First-principles data

With r2SCAN, we obtain for ordered Hf1.5Zr1.5Al3C5 (P3m1) a ΔEf of -0.8 eV/atom.
With MACE-MPA-0 (machine-learned potential), we obtain for ordered Sc0.5In0.5N (P4/mmm) (remark: without LO-TO splitting) a maximum zone-center phonon frequency (no LO-TO splitting) of 467 cm^-1.
With PBE, we obtain for Mg2Ti3FeC (Fd-3m) a ΔEf of 0.0 eV/atom.
Calculations on cubic Y2O3 (-2% equibiaxial strain in (001)) with PBE yield a calculated minimum direct energy gap of 4.286 eV. In the lab, unstrained Y2O3 (Ia-3) shows a band gap of 5.6 eV (approximate).
Calculations on ordered WSe1.25Te0.75 (Cm) with SevenNet-0+D3(BJ) (machine-learned potential) (remark: without LO-TO splitting) yield a maximum zone-center phonon frequency (no LO-TO splitting) of 275 cm^-1.
With vdW-DF-cx, we obtain for Mn2PtNi (Pmmm) a ΔEf of -0.1 eV/atom.
With PBEsol, we obtain for ordered CuIn0.5Al0.5O2 (C2/m) (+1% equibiaxial strain in (001)) a softest optical mode frequency at q = 0 (negative if unstable) of 105.4 cm^-1.
With PBE, we obtain for a two-dimensional (2D) nanosheet of MoTe2 (uniaxial strain εyy = +1%, y in-plane and ⊥ shortest lattice vector) a work function φ of 4.5 eV.
With LDA, we obtain for Ru (Fm-3m) an average DOS within approximately ±0.2 eV of the Fermi level of 1.036 states/eV per atom, an average vF of 7.053 10⁵ m/s, an arithmetic mean of the Voigt and Reuss shear moduli of 208.8 GPa, a Hill-averaged Young's modulus of 526.4 GPa, a c11 of 549.8 GPa and a c12 of 275.1 GPa. When Ru (hcp, P63/mmc) is measured, the shear modulus is 173 GPa and the Young's modulus is 414 GPa (293 K, static).
With PBE, we obtain for tetragonal perovskite HfSrO3 (-0.8% equibiaxial strain in (001)) an average volume per atom of 14 Å³ per atom.
Calculations on PdNi3Si4 (Pmc21) with r2SCAN yield a ΔEf of -0.5 eV/atom.
Calculations on ordered Sc0.75Ga0.25N (P4/mmm) with r2SCAN yield a ΔEf of -1.6 eV/atom.
Calculations on LiSbSe2 (Cm) with MACE-MPA-0+D3(BJ) (machine-learned potential) (remark: without LO-TO splitting) yield a maximum zone-center phonon frequency (no LO-TO splitting) of 201 cm^-1.
With PET-MAD-S 1.6 (machine-learned potential), we obtain for Ga2InNSb2 (I-4m2) an average volume per atom of 24 Å³ per atom.
Calculations on NbHfTe4 (P2/m) with rev-vdW-DF2 yield an average nearest-neighbor distance at the 6-coordinate Nb site of 2.826 Å.
Calculations on chalcopyrite NaPN2 (-2.4% equibiaxial strain in (001)) with PBEsol yield a reciprocal of the direction-averaged inverse hole effective mass of 1.957 mₑ, an energy difference ΔE with respect to the unstrained lattice of 8.500 meV per atom and a mean in-plane stress (negative in compression) of -5.178 GPa.
With GW (G0W0@PBE), we obtain for Al2GaPAs2 (P3m1) (+1.5% equibiaxial strain in (0001)) a calculated VBM–CBM gap of 1.5 eV.
Calculations on Gd2SeP (R-3m) with PBEsol yield an average volume per atom of 23 Å³ per atom.
With r2SCAN, we obtain for ordered Ge0.625Si0.375 (P3m1) (+1.5% equibiaxial strain in (0001)) a softest optical mode frequency at q = 0 (negative if unstable) of 60.96 cm^-1.
Calculations on ordered Sn0.5Ge0.5O2 (P2_1/c) with GW (G0W0@PBE) yield a calculated minimum direct energy gap of 1.990 eV.
With LDA, we obtain for cristobalite-like GeSe2 (I-42d) (-2.4% uniaxial strain along [100]) an average electron effective mass of 0.50 mₑ.
Calculations on As2GaN3 (Pm) with PBEsol yield an average DOS within approximately ±0.4 eV of the Fermi level of 0.126 states/eV per atom.
Calculations on ZnNb2Se6 (P42/mnm) with PBE yield a lattice parameter along the a axis of 6.214 Å, a lattice parameter c of 11.13 Å, a theoretical density of 5.601 g cm⁻³ and an average nearest-neighbor distance ⟨dNN⟩ of 2.560 Å.
Calculations on beta-CuSe (+0.75% strain applied along the [001] axis) with PBE+D3(BJ) yield a calculated VBM–CBM gap of 0.0 eV.
With AM05, we obtain for L12 Pd3Fe an average DOS within approximately ±0.2 eV of the Fermi level of 0.870 states/eV per atom, an average vF of 2.776 10⁵ m/s, a spin polarization near EF of -48.36 % and a maximum spin magnetic moment on a single atom of 3.340 Bohr magnetons. In experiments on Pd3Fe (Pm-3m), the ordered moment is 3 μB (for Fe, a preliminary value, reduced to 0 K, by neutron diffraction, on an ordered as-cast sample).
Calculations on Ga3PAs2 (Imm2) with PBEsol+D3(BJ) yield a ΔEf of -0.3 eV/atom.
With SCAN, we obtain for Au3Mg (Pm-3m) a ΔEf of -0.5 eV/atom.
With PBEsol, we obtain for Ga3ScO6 (Cm) (remark: doubtful) an average volume per atom of 11 Å³ per atom.
Calculations on Hf3Zr4N7 (C2/m) with MACE-MPA-0 (machine-learned potential) yield an average volume per atom of 12 Å³ per atom.
Calculations on rock-salt CaO ((001) plane strained biaxially by +3%, remaining dimensions unchanged) with PBE yield a low-frequency dielectric constant of 22. As measured, unstrained CaO (Fm-3m) has a static permittivity of 11.8 (ceramic, at 1 MHz).
Calculations on HfLi8O6 (R-3) with HSEsol yield a calculated VBM–CBM gap of 7.1 eV.
Calculations on In2V3NbB (Fd-3m) with PBE yield a net magnetic moment μ of 0.0 Bohr magnetons per atom.